BaCaLi2P2 in P-3m1 | PBEsol | energy of formation: -1.0 eV per atom
wurtzite GaN in P6_3mc, (10-10) biaxial strain, ε = +1% | PET-MAD-S 1.6 (machine-learned potential) | volume: 12 Å³ per atom [experiment: unstrained GaN (P63mc): volume 11.52 Å³/atom (diffraction)]
BaPdZn2 in R-3m, (0001) biaxial strain, ε = +1.2% | r2SCAN+SOC | volume: 25 Å³ per atom
Cs2AgTaSe4 in Fddd, +1% uniaxial strain along [010] | r2SCAN | calculated band gap: 2.5 eV
Ti2NiPt in P4mm | PET-OMat-S (machine-learned potential) | shear modulus (Hill average): 53.98 GPa | Young's modulus (Hill average): 143.8 GPa | elastic constant C11: 173.6 GPa | elastic constant C12: 117.6 GPa | elastic constant C13: 120.7 GPa | elastic constant C33: 231.1 GPa
Ti3Si4C7 in R3m | MACE-MPA-0 (machine-learned potential) | energy of formation: -0.1 eV per atom
SrPbF6 in R-3 | HSE06 | volume: 22 Å³ per atom [experiment: SrPbF6 (P42/mmc): volume 15.20 Å³/atom (diffraction)]
Ca2AuO2Br in R-3m, (0001) biaxial strain, ε = -1.5% | vdW-DF3-opt2 | calculated smallest direct gap: 2.953 eV
YPtInAl4 in P4/mmm | r2SCAN+SOC | volume: 19 Å³ per atom
InSBr in P3m1 | rev-vdW-DF2 | lowest optical phonon at the zone centre (negative if imaginary): 63.44 cm⁻¹ | mean lattice thermal conductivity at 300 K: 1.379 W/(m K) | lattice thermal conductivity across the c axis at 300 K: 1.764 W/(m K) | lattice thermal conductivity along the c axis at 300 K: 0.610 W/(m K) | mean lattice thermal conductivity at 300 K with a single isotope of each element: 1.387 W/(m K)
Mg2Mn2S3Te in Pm | r2SCAN | mean distance from the Mg site to its 3 nearest neighbours: 2.524 Å
Cs2O8IBr in I-4m2, +1% biaxial strain in the (001) plane | r2SCAN+D3(BJ)-ATM (remark: without LO-TO splitting) | top optical phonon: 892 cm⁻¹